Mn8Fe3NiAs4 (P-43m)
functional: r²SCAN
remark: doubtful: it includes the strain energy of another functional's geometry
formation enthalpy: 0.05 eV atom⁻¹

RbBrCl2 (R-3m), neutral Rb vacancy, 48-site supercell, all Δμ = 0 relative to the elemental phases
functional: WC
energy of formation: 5.12 eV

Mo2N3 (Cm), (010) surface, 8.5 Å film
functional: HSE06
E_vac − E_CBM: 4.07 eV

ScSbSe3, Ge substituting for Sb in a sheet, substituted fraction x = 1/4
functional: PBEsol
energy of substitution: 0.25 eV

Ba2MgPtO6 (Fm-3m), Sn substituting for Mg, substituted fraction x = 1/4
functional: rev-vdW-DF2
DOS near E_F (about ±0.4 eV): 0.588 states/eV per atom

Pd2Au2Cu (C2/m)
functional: PET-OMat-S (machine-learned potential)
formation enthalpy: -0.11 eV atom⁻¹

CuInSn (P42/mmc)
functional: r²SCAN+SOC
remark: doubtful: it includes the strain energy of another functional's geometry
formation enthalpy: -0.01 eV atom⁻¹

VNi3 (0001) surface (P63/mmc), 8.2 Å thick
functional: PBEsol
surface energy σ: 2.46 J/m^2

KCd4P3 (R-3m), Ga substituting for Cd (3-fold site), substituted fraction x = 1/16
functional: HSE06
remark: doubtful: the k-mesh, or the interpolation on it, may be too coarse
calculated maximum gap around the Fermi energy: 0.611 eV

MnAl5 (P6322)
functional: PBEsol
mean atomic volume: 14.1 Å³/atom

Sc2Mn2Ga2C (C2/m)
functional: HSE06
remark: doubtful: it includes the strain energy of another functional's geometry
formation enthalpy: 0.03 eV atom⁻¹

MgCr2Te4 (I41/amd), Co substituting for Cr, substituted fraction x = 1/8
functional: PBEsol
total spin magnetic moment of the cell: 21 μB
maximum local spin moment: 3.114 μB

W5S7Se3 (Cm)
functional: r²SCAN+D3(BJ)
calculated direct band gap: 1.881 eV
measured: WS1.4Se0.6 (alloy, P63/mmc): optical gap = 1.81 eV (1 layer, micro-photoluminescence peak)

SrGaSb (Pnma)
functional: r²SCAN
mean atomic volume: 30.7 Å³/atom

In5Sn (R32), (10-10) surface, 9.9 Å film
functional: PBEsol
WF: 3.99 eV

MnCu2Ga (P4/mmm), Pb substituting for Ga, 1 in 8
functional: PBEsol
DOS near E_F (about ±0.4 eV): 0.430 states/eV per atom
total spin magnetic moment of the cell: 0.081 μB
maximum local spin moment: 2.906 μB

Sb4Se3 (R-3m), neutral O interstitial, 28-atom cell
functional: vdW-DF3-opt1
calculated highest occupied to lowest unoccupied eigenvalue gap: 0.000 eV

CdBiSb (11-20) surface (P3m1), 6.4 Å thick
functional: HSE06
remark: doubtful: it includes the strain energy of another functional's geometry
surface energy σ: 0.29 J/m^2

MgScZr2 (P4mm), (110) surface, 4.5 Å film
functional: HSE06
calculated band gap: 0.00 eV

InAl2As3 (Cmc21)
functional: sX-LDA
calculated maximum gap around the Fermi energy: 1.645 eV
calculated highest occupied to lowest unoccupied eigenvalue gap: 1.645 eV

CdZn4SeTe4 (Imm2), (100) surface, 4.3 Å film
functional: r²SCAN
calculated direct band gap: 2.715 eV

Y7Pd2S2 (010) surface (Imm2), 7.4 Å thick
functional: r²SCAN+SOC
WF: 3.52 eV

TiNbVIr (110) surface (F-43m), 13.1 Å thick
functional: r²SCAN+SOC
WF: 4.42 eV

Al4In2PSb5 (Aem2)
functional: HSE06
calculated band gap: 1.33 eV

Fr4RbBr5 (Immm), (010) surface, 10.9 Å film
functional: HSE06
calculated band gap: 4.94 eV

RbBaBr3 (Pmmn)
functional: PBEsol+D3(BJ)
electron effective mass m*: 0.38 mₑ

PdS (101) surface (P42/mmc), 9.1 Å thick
functional: HSE06
calculated direct band gap: 1.431 eV
measured: bulk PdS (P42/m): band gap = 1.6 eV

Rh3Cu3S8 (R-3m)
functional: HSE06
elastic stiffness c33: 145.7 GPa
elastic stiffness c44: 25.30 GPa
Poisson's ratio (Hill): 0.386

Ag3O4, (010) thin film, thickness: approx. 9 Å
functional: r²SCAN
WF: 6.22 eV

ZrSnS4, nanosheet
functional: r²SCAN+rVV10
valence band maximum below the vacuum level: 6.94 eV

ZrNi2Si2 (I4/mmm)
functional: HSE06
DOS near E_F (about ±0.4 eV): 0.382 states/eV per atom

Ti4VGe3 (C2/c), W substituting for vanadium, substituted fraction x = 1/4
functional: r²SCAN
energy of substitution: 0.48 eV